Computed values

## LaScAl₂O₆ (R32, no. 155)
MACE-MPA-0+D3(BJ) (machine-learned potential) results
remark: without LO-TO splitting
highest optical phonon frequency at Γ: 761 cm⁻¹

## ordered MoS₁.₂₅Se₀.₇₅ (Cm, no. 8), biaxially strained by -1.2% in the (100) plane
GFN1-xTB (tight binding) results
remark: doubtful: it relaxed to a cell whose proportions differ from the given one's by over 8%
theoretical band gap Eg: 1.15 eV

## Ti₃InC (Pm3̄m, no. 221), with the lattice vectors of Sc₃InC
AM05 results
electronic DOS in a window of about ±0.2 eV centered on the Fermi energy: 0.882 states/eV per atom

## CaF2-type CoSi₂, -3% [111] uniaxial strain
PW91 results
lowest optical phonon frequency at Γ (imaginary shown as negative): 331.5 cm⁻¹

## MnNiAgGe (F4̄3m, no. 216)
PET-OMat-S (machine-learned potential) results
remark: without LO-TO splitting
highest optical phonon frequency at Γ: 194 cm⁻¹

## WPt₂O₆, 2D form
RPBE results
electronic DOS in a window of about ±0.2 eV centered on the Fermi energy: 0.830 states/eV per atom

## ordered CuMnAs₀.₅Sb₀.₅ (P4mm, no. 99)
MACE-MPA-0 (machine-learned potential) results
remark: not the ground state
C44: 3.13 GPa

## PbTi₂SnO₆ (P4/mmm, no. 123)
WC results
remark: doubtful
electron effective mass m*: 0.63 m_e

## wurtzite AlSb
GGA-PBE results
formation energy per atom: -0.16 eV/atom
lab value: AlSb (F-43m): formation enthalpy = -50.4 kJ/mol

## B2 CoAl, +1% (110) biaxial strain, out-of-plane dimension fixed
r²SCAN results
electronic DOS in a window of about ±0.2 eV centered on the Fermi energy: 0.374 states/eV per atom
average vF: 3.156 10⁵ m/s
strain energy: 3.375 meV atom⁻¹
average in-plane stress (σxx + σyy)/2 (tensile > 0): 4.701 GPa

## rutile MoO2 (P42/mnm), at 5 GPa, started as rutile
GGA-PBE results
net magnetization: 0.66 μB/atom

## ScFe₃O₆ (R3, no. 146)
vdW-DF-cx results
remark: doubtful
electron effective mass m*: 3.22 m_e